DFT results

Q: What does PBE+D3(BJ) give for Al$_{4}$SeS$_{3}$ in P$\bar{6}$m2, #187?
A: The volume is 22.2 Å^3/atom.

Task: estimate the TPSS result for CsSrI$_{3}$ (cesium strontium iodide) in Pm$\bar{3}$m, #221.
Answer: volume 54.8 Å^3/atom

Task: estimate the GGA-PBE result for Mg$_{2}$HfSnO$_{6}$ in P4/mmm, #123.
Answer: volume 13.5 Å^3/atom

Q: What does GGA-PBEsol give for AgCu2Sn in Amm2?
A: The volume is 15.4 Å^3/atom.

Q: What does MACE-MPA-0 (machine-learned potential) give for Mg$_{3}$Sb$_{2}$As$_{2}$P$_{2}$ in Cmm2, #35 (+1% uniaxial strain along [010])?
A: The volume is 27.0 Å^3/atom.

Task: estimate the GFN1-xTB (tight binding) result for Sn$_{2}$Si$_{3}$ in R3m, #160.
Answer: volume 26.2 Å^3/atom

Task: estimate the GGA-PBEsol result for NbMoN$_{2}$ in P$\bar{6}$m2, #187 (at 7.5 GPa).
Answer: volume 10.1 Å^3/atom

Q: What does GGA-PBE give for GaAlPSb in R3m (+2% biaxial strain in the (0001) plane)?
A: The volume is 25.9 Å^3/atom.

Task: estimate the PET-OMat-S (machine-learned potential) result for PtCuOSe in R3m, #160.
Answer: volume 14.7 Å^3/atom

Measurements on Ti (Im-3m) at ambient pressure find a volume of 17.68 Å³/atom (298 K, diffraction).
Q: What does GGA-PBEsol give for body-centered cubic titanium (at 20 GPa)?
A: The volume is 14.3 Å^3/atom.

Task: estimate the GGA-PBE result for Pb$_{2}$FeNbO$_{6}$ in P4/mmm, #123.
Answer: volume 13.0 Å^3/atom

Q: What does MACE-MPA-0 (machine-learned potential) give for CrTa$_{3}$N$_{4}$ in R$\bar{3}$m, #166?
A: The volume is 10.2 Å^3/atom.

Task: estimate the r²SCAN result for Mg$_{2}$Sb$_{2}$O$_{7}$ in C2/m, #12.
Answer: volume 13.6 Å^3/atom

Q: What does rev-vdW-DF2 give for TaSiC$_{2}$ in P3m1, #156?
A: The volume is 12.3 Å^3/atom.

Task: estimate the rev-vdW-DF2 result for PbSi$_{4}$C$_{3}$Ge$_{2}$ in R3m, #160.
Answer: volume 15.3 Å^3/atom

Task: estimate the r²SCAN result for Ag2PbSnO4 in P-3m1 (at 4 GPa).
Answer: volume 16.0 Å^3/atom

Q: What does GGA-PBEsol give for TaNbP$_{2}$ in Cm, #8 (-0.8% biaxial strain in the (010) plane)?
A: The volume is 15.4 Å^3/atom.

Q: What does GGA-PBE give for LaBiGa$_{2}$O$_{6}$ in P4/mmm, #123 (at 2.5 GPa)?
A: The volume is 11.8 Å^3/atom.

Task: estimate the PW91 result for LiLaSb$_{2}$O$_{7}$ in I$\bar{4}$m2, #119.
Answer: volume 14.5 Å^3/atom

Task: estimate the MACE-MPA-0 (machine-learned potential) result for TaRu2Ag in Fm-3m (at 15 GPa).
Answer: volume 14.8 Å^3/atom

Task: estimate the GGA-PBEsol result for Ga$_{5}$AlAs$_{6}$ in P3m1, #156.
Answer: volume 22.7 Å^3/atom

When Ir (Fm-3m) at ambient pressure is measured, the volume is 14.15 Å³/atom (diffraction).
Task: estimate the RPBE result for Ir (iridium) (at 3 GPa).
Answer: volume 14.5 Å^3/atom

Task: estimate the GGA-PBE result for SrLa$_{4}$HgSe$_{8}$ in I$\bar{4}$, #82.
Answer: volume 27.4 Å^3/atom

Task: estimate the rev-vdW-DF2 result for Cu$_{2}$OF$_{2}$ in C2/m, #12.
Answer: volume 11.7 Å^3/atom

In the lab, unstrained Nb5N6 (P63/mcm) shows a volume of 11.02 Å³/atom (diffraction).
Task: estimate the r²SCAN result for Nb$_{5}$N$_{6}$ in P6$_{3}$/mcm, #193 (-2% biaxial strain in the (11-20) plane).
Answer: volume 10.8 Å^3/atom

Q: What does LDA give for TiVO$_{4}$ in I$\bar{4}$m2, #119 (started as Pmn21)?
A: The volume is 10.6 Å^3/atom.

Q: What does r²SCAN give for HoOs2Sn2 in I4/mmm (at 1 GPa)?
A: The volume is 21.4 Å^3/atom.

Q: What does GGA-PBE give for Pb$_{3}$SiGe$_{4}$ in P3m1, #156?
A: The volume is 28.6 Å^3/atom.

Task: estimate the MACE-MPA-0+D3(BJ) (machine-learned potential) result for Y$_{4}$As$_{2}$S$_{3}$ in P$\bar{6}$m2, #187.
Answer: volume 25.0 Å^3/atom

Q: What does MACE-MPA-0 (machine-learned potential) give for PdNi$_{3}$Si$_{2}$ in P$\bar{3}$m1, #164?
A: The volume is 11.8 Å^3/atom.

Task: estimate the PBE+D3(BJ) result for Al$_{4}$Se$_{3}$S in P3m1, #156.
Answer: volume 23.7 Å^3/atom

Experiment gives unstrained CdCO3 (R-3c) a volume of 11.39 Å³/atom (diffraction).
Task: estimate the PET-OMat-S (machine-learned potential) result for otavite (cadmium(II) carbonate) (-3.6% biaxial strain in the (10-10) plane).
Answer: volume 11.6 Å^3/atom